Simulation summary

As measured, NaCl (Fm-3m) has a band gap of 8.75 eV (at an uncertain temperature). We ran GW (G0W0@LDA) on rock-salt NaCl (Fm-3m) and found that its computed band gap is 7.90 eV.

When YZn2 (Fd-3m) (on the lattice of HfZn2) is calculated with r2SCAN, the computed band gap is 0.00 eV.

When Mg3ZnO4 (Pm-3m) is calculated with PBE0, the computed band gap is 4.88 eV.

We ran PBEsol+SOC on Al2As4BIn (Pm, #6) and found that its computed band gap is 0.46 eV.

When α-NaS (P-62m, #189) (-2% [1-100] uniaxial strain) is calculated with HSE06@PBE, the computed band gap is 1.80 eV.

When Ba4O15PbSn5 (P4/mmm, #123) (+2% equibiaxial strain in (001)) is calculated with PBE, the computed band gap is 0.18 eV.

We ran revPBE+D3(BJ) on BiCs2I6Na (Fm-3m, #225) (+0.75% equibiaxial strain in (111)) and found that its computed band gap is 1.98 eV.

We ran GW (G0W0@LDA) on AgCuO (Cmme, #67) (+3.6% [001] uniaxial strain) (remark: doubtful: the step to a band edge, which was taken from another method's bands, may not hold here) and found that its computed band gap is 0.91 eV.

We ran HSE06 on HfZrTi2O8 (Amm2) and found that its computed band gap is 3.86 eV.

When SeS (P1) (P1 order with 67% unlike pairs) is calculated with optB86b-vdW, the computed band gap is 1.07 eV.

Experimentally, O2Si (quartz, P3121) has a band gap of 9.0 eV (approximate). We ran HSE06@PBE on O2Si (Pna21, #33) and found that its computed band gap is 7.44 eV.

We ran PBE on ordered Mg0.125Cd0.25Zn0.625Te (P3m1, #156) and found that its computed band gap is 0.88 eV.

When Ti2ZrCN2 (I4/mmm) (-1.5% biaxial strain in the (110) plane) is calculated with r2SCAN, the computed band gap is 0.00 eV.

In experiments on unstrained ZrSiO4 (body-centred tetragonal, I41/amd), the band gap is 6.5 eV (approximate). When reidite (ZrSiO4) (I41/a) (+1% biaxial strain in the (001) plane) is calculated with HSE06@PBE, the computed band gap is 6.22 eV.

Experiment gives unstrained Cs2LiYCl6 (Fm-3m) a band gap of 7.5 eV (estimate from optical spectroscopy). When elpasolite Cs2LiYCl6 (Fm-3m) (-1.6% uniaxial strain along [001]) is calculated with HSE06@PBE, the computed band gap is 6.53 eV.

We ran PBE0 on O9Pb3SnTi2 (P4/mmm, #123) and found that its computed band gap is 3.65 eV.

We ran GW (G0W0@PBEsol) on O3-type CoNaO2 and found that its computed band gap is 1.54 eV.

When a sheet of AlGaCdS4 (on the lattice of AlGaMgS4) is calculated with PBE, the computed band gap is 0.00 eV.

When BaHf2O6Pb (Pmm2, #25) is calculated with PBE0@PBE, the computed band gap is 5.69 eV.

We ran PBE on a 2D form of BiSbTe3 (in-plane strain: +0.8%, biaxial) and found that its computed band gap is 0.73 eV.

When PbSSeSn (R3m, #160) (+1% equibiaxial strain in (0001)) is calculated with optB88-vdW, the computed band gap is 0.33 eV.

We ran PBE on CoFeNiPd (P4mm, #99) and found that its computed band gap is 0.00 eV.

When BaO3Ti (Pm-3m) is measured, the band gap is 3.41 eV (thermal gap from high-temperature equilibrium conductivity (above 600 C), conductivity minimum vs PO2). When cubic perovskite BaO3Ti is calculated with PBE, the computed band gap is 1.83 eV.

Experiment gives unstrained O2Zr (tetragonal, P42/nmc) a band gap of 5.8 eV. When t-O2Zr (-2.4% equibiaxial strain in (001)) is calculated with GW (G0W0@PBE), the computed band gap is 5.81 eV.